Calculated properties

Q: What does PET-MAD-S 1.6 (machine-learned potential) give for In4ZrY (F-43m)?
A: The volume is 23.5 Å^3/atom.

Task: estimate the HSE06 hybrid DFT result for PbSnPt2 (P-6m2).
Answer: volume 21.0 Å^3/atom

Task: estimate the r2SCAN meta-GGA result for AlCo4Nb (F-43m) ([001] axis strained uniaxially by -1.5%).
Answer: volume 11.8 Å^3/atom

Q: What does DFT-LDA give for Cs2SnCl2I2 (I4/mmm) (-0.8% biaxial strain in the (100) plane)?
A: The volume is 38.1 Å^3/atom.

Q: What does r2SCAN meta-GGA give for YRbK2I6 (R3)?
A: The volume is 49.4 Å^3/atom.

Task: estimate the HSE06 hybrid DFT result for TaTlLiKSe4 (I222).
Answer: volume 28.6 Å^3/atom

Task: estimate the SCAN result for Ti2CO (P-3m1).
Answer: volume 10.0 Å^3/atom

Q: What does GGA-PBEsol give for lithium niobite (P63/mmc) (biaxially strained by +2.4% in the (11-20) plane)?
A: The volume is 9.8 Å^3/atom.
Measurements on unstrained LiNbO2 (P63/mmc) find a volume of 9.66 Å³/atom (diffraction).

Task: estimate the HISS+SOC result for ordered TaCuSiAs0.5P0.5 (P4mm).
Answer: volume 14.4 Å^3/atom

Q: What does vdW-DF-cx give for In2AlN3 (P3m1)?
A: The volume is 14.1 Å^3/atom.

Q: What does r2SCAN meta-GGA give for In2Mg2ScBa (P-3m1)?
A: The volume is 29.0 Å^3/atom.

Q: What does r2SCAN+rVV10 give for AlMn3V2 (P4/mmm) (remark: doubtful)?
A: The volume is 13.6 Å^3/atom.

Q: What does r2SCAN meta-GGA give for CrVNb4 (Amm2)?
A: The volume is 16.2 Å^3/atom.

Task: estimate the GGA-PBEsol result for ZrGeSb (P4/nmm) ([001] axis strained uniaxially by +2%).
Answer: volume 20.8 Å^3/atom

Q: What does MACE-MPA-0 (machine-learned potential) give for CuV5 (Cmmm)?
A: The volume is 13.1 Å^3/atom.

Q: What does r2SCAN meta-GGA give for CsRb3S2 (P-4m2)?
A: The volume is 40.8 Å^3/atom.

Q: What does HSE06 hybrid DFT give for Ag3PSe4 (Pmn21)?
A: The volume is 25.3 Å^3/atom.

Task: estimate the r2SCAN meta-GGA result for In2Ni3Ti (P4/mmm).
Answer: volume 14.5 Å^3/atom

Task: estimate the HSE06 hybrid DFT result for ZnCu2SiSe2Te2 (Fmm2).
Answer: volume 24.1 Å^3/atom

Q: What does DFT-LDA give for Ca2AgAuP2 (C2/m)?
A: The volume is 19.7 Å^3/atom.

Task: estimate the MACE-MPA-0 (machine-learned potential) result for SnCuPdPt (I-4m2).
Answer: volume 15.8 Å^3/atom

Task: estimate the HSE06 hybrid DFT result for Pt2Ru (P-3m1).
Answer: volume 14.5 Å^3/atom

Task: estimate the GGA-PBEsol result for AlPd (R-3m).
Answer: volume 14.1 Å^3/atom

Task: estimate the DFT-LDA result for Ru3HfB (Pm-3m).
Answer: volume 13.3 Å^3/atom

Task: estimate the r2SCAN meta-GGA result for Ir3Si (P4/mmm).
Answer: volume 13.6 Å^3/atom

Q: What does HSE06 hybrid DFT give for CuRuHf2 (Fm-3m)?
A: The volume is 17.0 Å^3/atom.

Task: estimate the PET-MAD-S 1.6 (machine-learned potential) result for La6Cu2SiGeSe14 (P3) (-3.6% uniaxial strain along [1-100]).
Answer: volume 25.5 Å^3/atom

Task: estimate the HSE12 result for anti-ThCr2Si2-type BiGd2O2 ([001] axis strained uniaxially by +1%).
Answer: volume 21.0 Å^3/atom

Q: What does r2SCAN meta-GGA give for MoYC2 (P63/mmc)?
A: The volume is 12.5 Å^3/atom.

Task: estimate the GGA-PBEsol result for AlTi2 (I4/mmm).
Answer: volume 16.3 Å^3/atom

Task: estimate the DFT-LDA result for ordered Hg0.5Zn0.5Te (I-42d) (pressure: 3 GPa).
Answer: volume 28.6 Å^3/atom

Q: What does DFT-LDA give for SrNiSeO6 (P312)?
A: The volume is 11.8 Å^3/atom.